DFT-PBEsol gives Ni4PdPtFe2 (Amm2, No. 38) (under uniaxial strain of -0.5% in the [001] direction) a net magnetic moment of 1.15 μB per atom.

PBE+D3(BJ) predicts that 2H-Au has a volume of 17.2 Å³ per atom. In the lab, it shows a volume of 17.77 Å³/atom (diffraction).

DFT-PBEsol gives ZrHf3N4 (C2/c, No. 15) a formation energy of -1.98 eV per atom.

DFT-PBE predicts that Al4P2AsSb (P-42m) (-2.4% uniaxial strain along [110]) has an energy relative to the unstrained cell of 4.701 meV/atom and a uniaxial stress, positive in tension of -2.645 GPa.